First-principles data

wurtz-stannite CdCu2SiS4
functional: hybrid DFT (HSE06)
calculated bandgap energy: 2.34 eV
expt.: band gap 2.52 eV (powder, UV/Vis/NIR diffuse reflectance)

tetragonal Ca1 Cu1 Ge2 Si1 (I4mm)
functional: DFT (r2SCAN)
ρλ along the c-axis: 61.25 10⁻¹⁶ Ω m²

tetragonal Mn1 Si2 (P4/mmm)
functional: PET-OMat-S (machine-learned potential)
remark: without LO-TO splitting
highest phonon wavenumber at q = 0 (without LO–TO splitting): 492 cm^-1

Ba2AuAs (Fm-3m)
functional: optB88-vdW
formation enthalpy: -1.11 eV atom⁻¹

monoclinic Y2O3, +2.25% [100] uniaxial strain
functional: hybrid DFT (HSE06)
calculated bandgap energy: 5.61 eV
expt.: unstrained Y2O3 (Ia-3): band gap 5.6 eV (approximate value)

orthorhombic Ge1 Ni4 Y1 (Cmmm)
functional: OFR2
volume: 13.6 A^3/atom

orthorhombic Al1 In1 P1 Sb1 (P2221)
functional: PBEsol+D3(BJ)+SOC
volume: 26.1 A^3/atom

orthorhombic Hf1 V5 (Cmmm)
functional: AM05
calculated bandgap energy: 0.00 eV

CuAgSn (P4/nmm)
functional: PET-OMat-S (machine-learned potential)
B0: 67 GPa

tetragonal Ga2 Mg1 N4 Sn1 (I-42m)
functional: PET-OMAD-S (machine-learned potential)
remark: without LO-TO splitting
highest phonon wavenumber at q = 0 (without LO–TO splitting): 641 cm^-1

tetragonal Fe1 Rh2 Ti3 (P4/mmm)
functional: PET-OMat-S (machine-learned potential)
elastic tensor component C44: 56.82 GPa
isotropic Poisson ratio (VRH): 0.350
longitudinal acoustic velocity (polycrystalline average): 5.756 km/s
vt (polycrystal): 2.766 km/s
θD from elastic constants: 381.5 K

trigonal Se2 Sr3 Te1 (P-3m1)
functional: N12
remark: without LO-TO splitting
highest phonon wavenumber at q = 0 (without LO–TO splitting): 173 cm^-1